First-principles data

r2SCAN+U gives triclinic Ni1 O6 V2 in #2 a volume of 10.9 Å³/atom. Experimentally, Ni1 O6 V2 (P-1) has a volume of 10.88 Å³/atom (diffraction). DFT-r2SCAN predicts that monoclinic Co1 Ge2 Mn1 in #11 has a largest site-resolved magnetic moment of 3.63 μ_B, a μ_0M_s of 0.77 T, a modulus of the electron spin polarization P(EF) of 47 % and a magnetic energy difference ΔE = E_other − EFM (lowest-energy other order) of 9 meV per magnetic atom.